DFT results

InAlO3 (space group R32) was studied in vdW-DF-cx, where its volume equals 11 Å^3/atom. An isolated sheet of NaLiNb2Br12 (space group Pc, monoclinic) (2 layers) was studied in HSE06@PBE (remark: doubtful), where its electron affinity χ equals 4.6 eV. Within GFN1-xTB (tight binding), Bi8TeSe5 (space group P2/m) is found to have a Voigt–Reuss–Hill shear modulus of 31.34 GPa, an isotropic Young's modulus in the Voigt–Reuss–Hill (VRH) scheme of 82.58 GPa, a highest Γ-point phonon frequency of the simulation cell of 190.4 cm^-1, a mixing energy relative to Bi4Te3 and Bi4Se3 in the R-3m structure of 5.797 meV/atom, a ν (Hill average) of 0.318 and an aggregate compressional wave velocity VP of 3.556 km/s. Within optB88-vdW, a nitrogen substitutional on oxygen in cubic strontium titanate (space group Pm-3m, cubic) (1 in 24) (remark: doubtful: it includes the strain energy of another functional's geometry) is found to have an energy of substitution of 5.1 eV. Within PBE+D3(BJ), Sb2Se2Te (space group R3m) is found to have a formation energy of -0.2 eV atom⁻¹. Within PET-MAD-S 1.6+D3(BJ) (machine-learned potential), tungsten disulfide (space group P6_3/mmc, hexagonal) is found to have a volume of 18 Å^3/atom. Measurements on it find a volume of 17.68 Å³/atom (diffraction). Within AM05, a copper substitutional on zinc in ScZnAlO4 (space group R3m, rhombohedral) (under -3% of biaxial strain in the (0001) plane (on the ordered crystal's own axes), 1 in 4) (remark: doubtful: it includes the strain energy of another functional's geometry) is found to have an energy of substitution of 2.7 eV. The (001) surface plane of FeTi2S4 (space group C2/m, monoclinic) (15.0 Å film) was studied in PBE (remark: doubtful), where its work function Φ equals 4.8 eV. sodium niobate (space group R3m, rhombohedral) was studied in PBE0@PBE, where its theoretical band gap equals 4.9 eV. Measurements on NaNbO3 (Pbcm) find an optical gap of 3.5 eV (at an unstated temperature, by electron energy-loss spectroscopy, on a polycrystal). A neutral vacant aluminum site (next to 11 Al and 1 Ni) in NiAl7 (space group P-1, triclinic) (32-atom cell) was studied in PBEsol, where its avg. 1NN radial relaxation around the defect (+ outward, − inward) equals -0.055 angstrom and its maximum change in position of a host atom equals 0.324 angstrom. Within r2SCAN, a copper substitutional on lithium in LiPd7 (space group Fm-3m, cubic) (1 in 4) (remark: doubtful) is found to have an electronic DOS in a window of about ±0.4 eV centered on the Fermi energy of 1.140 states/eV per atom. Cs4HFI2 (space group Cmmm) was studied in BLYP, where its Voigt–Reuss–Hill shear modulus equals 4.27 GPa, its isotropic Young's modulus in the Voigt–Reuss–Hill (VRH) scheme equals 11.39 GPa and its highest Γ-point phonon frequency of the simulation cell equals 643.4 cm^-1.